Sr5Nb4O15 in P-3c1, no. 165 was studied in hybrid DFT (HSE06), where its theoretical least direct gap equals 4.50 eV, its theoretical band gap with spin-orbit coupling equals 4.46 eV, its density equals 5.48 g/cm³ and its energy above competing phases equals -5 meV/atom. Measurements on it find a band gap of 4.04 eV (powder, diffuse reflectance onset) and an optical gap of 4.04 eV (at an unstated temperature, from the onset of diffuse reflectance, on a powder). Measurements on Sr5Nb4O15 (phase not stated) find a density of 5.49 g/cm³ (from XRD lattice parameters).